First-principles data

1. GaGeHSr [P3m1]: r2SCAN shear modulus (Hill average) 43.11 GPa, Young's modulus (Hill average) 101.9 GPa, elastic constant C11 143.2 GPa, elastic constant C12 33.48 GPa, elastic constant C13 21.49 GPa
2. BaHfNbO6Sr [F-43m]: PBE energy of formation -3.0 eV per atom
3. GaAlN2 [R3m], +4.5% shear strain between [11-20] and [1-100]: PBEsol mean distance to the nearest neighbour 1.899 Å, shortest distance from N to its first shell of neighbours 1.888 Å, longest distance from N to its first shell of neighbours 1.956 Å
4. CN3Zr6 [R3], +0.75% [0001] uniaxial strain: PET-MAD-S 1.6 (machine-learned potential) volume 15 Å³ per atom
5. C4Ni4Rh4Zn5 [Cmmm]: PBE lattice constant a 8.280 Å, lattice constant b 17.16 Å, lattice constant c 2.727 Å
6. spinel iron chromium sulfide: PBE (remark: not the ground state) volume 18 Å³ per atom [experiment: volume 17.83 Å³/atom (diffraction)]
7. O6Pb2RuSn [P4/mmm], under 12 GPa pressure: SevenNet-0 (machine-learned potential) volume 13 Å³ per atom
8. HfWO5 [I4mm], at 8 GPa: PBE volume 18 Å³ per atom
9. AlN2Y [P-6m2]: r2SCAN (remark: doubtful) mean electronic relative permittivity 6.094, long-wavelength refractive index (mean over directions) 2.469
10. Y2InGaO6 [R3]: HSE06 theoretical smallest direct gap 4.666 eV
11. C3Ge5 [Pmm2]: LDA energy of formation 0.5 eV per atom
12. FeNi [Pm-3m]: PBEsol (remark: without LO-TO splitting) top optical phonon 220 cm⁻¹
13. AlAuTe2 [P3m1]: SevenNet-0 (machine-learned potential) elastic constant C44 8.21 GPa, Poisson's ratio (Hill average) 0.406, longitudinal speed of sound in a polycrystal 2.971 km/s, transverse speed of sound in a polycrystal 1.181 km/s, elastic Debye temperature 126.5 K
14. AuMn6N2Zn [P4/mmm]: LDA energy of formation -0.3 eV per atom
15. HZO [I4_1/a]: MACE-MPA-0+D3(BJ) (machine-learned potential) energy of formation -3.7 eV per atom
16. Be6CaCdS8 [P-42m]: rSCAN mean electron mass 0.56 electron masses